Calculated properties

Formula, Symmetry, System, Functional, Calculated band gap [eV], experiment
Mn2FeGe, "F-43m, no. 216", -, HSE06, 0.00, -
chalcopyrite CuInS2, I-42d, -, evGW0@r2SCAN, 0.52, "band gap = 1.55 eV (chalcopyrite, direct)"
CoTaO3, "R-3, no. 148", lattice parameters set to CoVO3 values, r2SCAN+rVV10, 0.19, -
BaV2O6, C2/m, -, HSE06, 4.60, -
Mg2Cd2HgTe5, Imm2, -, HSE06, 1.81, -
BaZnGa2Al, "I-4m2, no. 119", -, r2SCAN, 0.00, -
cubic BAs, "F-43m, no. 216", +3% axial strain in the [001] direction, r2SCAN+D3(BJ)-ATM, 1.11, "unstrained BAs (cubic, F-43m): band gap = 1.81 eV"
cubic Rb2SnBr6, -, -, HSE06, 2.57, -
SrAgO2, "P4/mmm, no. 123", "+1.6% strain along [001], no Poisson relaxation", PBEsol, 0.00, -
monoclinic CaGe2O5, -, -, HSE06, 4.63, -
L21 MnCo2Al, -, "+1.6% biaxial strain in (001), no Poisson relaxation", LDA, 0.00, -
B4 MgSe, -, -, HSE06, 3.66, "MgSe (zinc blende, F-43m): band gap = 4.05 eV (300 K)"
CsHS, "R3m, no. 160", -, HSE06, 4.21, -
Ba2ZnSeO6, "Fm-3m, no. 225", "+2.4% biaxial strain in (001), no Poisson relaxation", B1WC, 0.95, -
RuPt3, "I4/mmm, no. 139", lattice parameters set to RuIr3 values, optPBE-vdW, 0.00, -
BeCd3Se2Te2, Cmm2, -, HSE06, 1.76, -
Ge5C3, "Cm, no. 8", -, PBEsol, 0.00, -
Au2CuSn, "P4/mmm, no. 123", -, r2SCAN, 0.00, -
ThSe2Cl2, "C2/m, no. 12", -3% biaxial strain parallel to (001), DD-r2SCANH, 2.65, -
Hf4ZnO2S, "P-6m2, no. 187", -, HSE06, 0.00, -
Ni2AgAl, "Fmmm, no. 69", -, LDA, 0.00, -
SrCaI4, "P2/m, no. 10", -2% biaxial strain parallel to (100), r2SCAN+D3(BJ), 3.98, -
Cs2TaOBr3Cl2, "Fmm2, no. 42", -, TM, 1.96, -
Zn2Y2Cu2As3P, "Cm, no. 8", -2% biaxial strain parallel to (001), r2SCANh+SOC, 0.27, -
Rh3PtAl4, "Pmmm, no. 47", -, HSE06, 0.00, -
GaPOS3, P1, -, GW (G0W0 from HSE06), 5.21, -
Be3P2, "P6_3/mmc, no. 194", -, HSE06, 1.92, -
MoNi, Pmma, -, HISS, 0.00, -
fluorite-type AuIn2, -, -, OFR2, 0.00, "band gap = 0 eV (a metal, no gap)"
TaS2, "R-3m, no. 166", -, LDA, 0.00, -
In2GaF5, "I4mm, no. 107", -, LDA, 2.33, -
Cu4SnSiS6, Cm, -3.6% biaxial strain in the (001) plane, GW (G0W0 from PBEsol), 0.84, "unstrained Cu2Sn0.5Si0.5S3 (alloy, Cc): band gap = 1.4 eV"